[MACE-MPA-0 (machine-learned potential)] antiperovskite NiFe3N: atomic volume = 11 Å3/atom
[PET-OMat-S (machine-learned potential)] tetragonal Pt3Fe3Co2 [P-4m2]: lowest optical-branch frequency at the BZ center (negative for an imaginary mode) = 80.19 1/cm
[DFT (PBEsol)] trigonal CuZn5O6 [P3m1]: formation enthalpy = -1.3 eV/atom
[PET-MAD-S 1.6 (machine-learned potential)] trigonal YGa2N3 [P-3m1] (remark: without LO-TO splitting): ω_max(Γ) = 664 1/cm
[DFT (PBEsol)] CoFe3B4 [Pm], -2.4% biaxial strain in the (010) plane: magnetic moment per atom = 0.4 μB per atom
[DFT (PBE)] tetragonal K2TaNbO6 [P4mm], +1.5% uniaxial strain along [100], other dimensions held: average nearest-neighbor distance ⟨dNN⟩ = 2.127 angstrom, shortest O–neighbor distance in the first coordination shell = 1.876 angstrom, maximum first-shell O–neighbour separation r_max = 2.040 angstrom
[DFT (PBE)] rhombohedral Li2TaNbO6 [R3]: atomic volume = 11 Å3/atom
[DFT (r2SCAN)] tetragonal SrMnBi2 [I-4m2], +2.25% uniaxial strain along [110]: maximum site-projected spin moment = 4.101 Bohr magnetons [measured: SrMnBi2 (I4/mmm): ordered moment = 3.75 μB (for Mn, at 10 K, by neutron diffraction, on a single crystal)]